DFT results

TaNi5 in Cmmm, No. 65 (using the VNi5 cell parameters) was studied in r2SCAN, where its lowest optical phonon at the zone centre (negative if imaginary) equals 168.5 cm⁻¹. TiNbNi2Zn2 in P-3m1, No. 164 (-1% axial strain in the [1-100] direction) was studied in HSE06, where its calculated band gap equals 0.00 eV. Within r²SCAN+D3(BJ), CaZnAsCl in R-3m (remark: without LO-TO splitting) is found to have a highest zone-center phonon of 280 cm-1. chalcopyrite silver indium telluride was studied in PET-OMat-S (machine-learned potential), where its volume equals 35.1 Å³/atom. Experiment gives it a volume of 33.02 Å³/atom (diffraction). Sn2Si2CGe3 in Amm2, No. 38 (under 4 GPa pressure) was studied in HSE06, where its calculated band gap equals 0.00 eV. Within r2SCAN, Cr8Al3C in P422, No. 89 (remark: without LO-TO splitting) is found to have a highest zone-center phonon of 658 cm-1. D022 MoNi3 in I4/mmm, No. 139 was studied in SCAN+rVV10, where its volume equals 11.4 Å³/atom. In the lab, MoNi3 (Pmmn) shows a volume of 11.90 Å³/atom (diffraction). Within PBEsol+D3(BJ), Rb2SrCdCl6 in Fm-3m, No. 225 is found to have an elastic constant C44 of 1.44 GPa and a Poisson's ratio (Hill average) of 0.399. Within PBEsol, ordered Cd0.8Mg0.2S0.8Te0.2 in I-4m2, No. 119 is found to have a volume of 25.9 Å³/atom. BaSr2O3 in Cmcm, No. 63 was studied in r²SCAN+D3(BJ), where its electron effective mass equals 0.74 m_e. ordered LiMg0.5Zn0.5As in P-4m2, No. 115 was studied in PET-OMAD-S (machine-learned potential), where its elastic constant C44 equals 9.04 GPa, its Poisson's ratio (Hill average) equals 0.308, its longitudinal speed of sound in a polycrystal equals 4.014 km/s, its transverse speed of sound in a polycrystal equals 2.114 km/s and its elastic Debye temperature equals 267.4 K. Mg3SnS4 in P4/mmm, No. 123 was studied in HSE12s, where its density of states within about 0.2 eV of the Fermi level equals 0.016 states/eV per atom. ordered Zr2Se0.25S0.75 in Imm2, No. 44 was studied in r2SCAN, where its formation energy equals -1.19 eV/atom. SbOCl2Br in C2/m, No. 12 was studied in HSE06+D3(BJ) (remark: without LO-TO splitting), where its highest zone-center phonon equals 801 cm-1. Within r2SCAN, ordered Ta0.5Nb0.5As0.5P1.5 in P1, No. 1 is found to have a calculated band gap of 0.00 eV. lanthanum trialuminide in Pmmn, No. 59 was studied in LDA, where its formation energy equals -0.40 eV/atom. As measured, LaAl3 (P63/mmc) has a formation enthalpy of -176 kJ/mol (powder, direct calorimetry).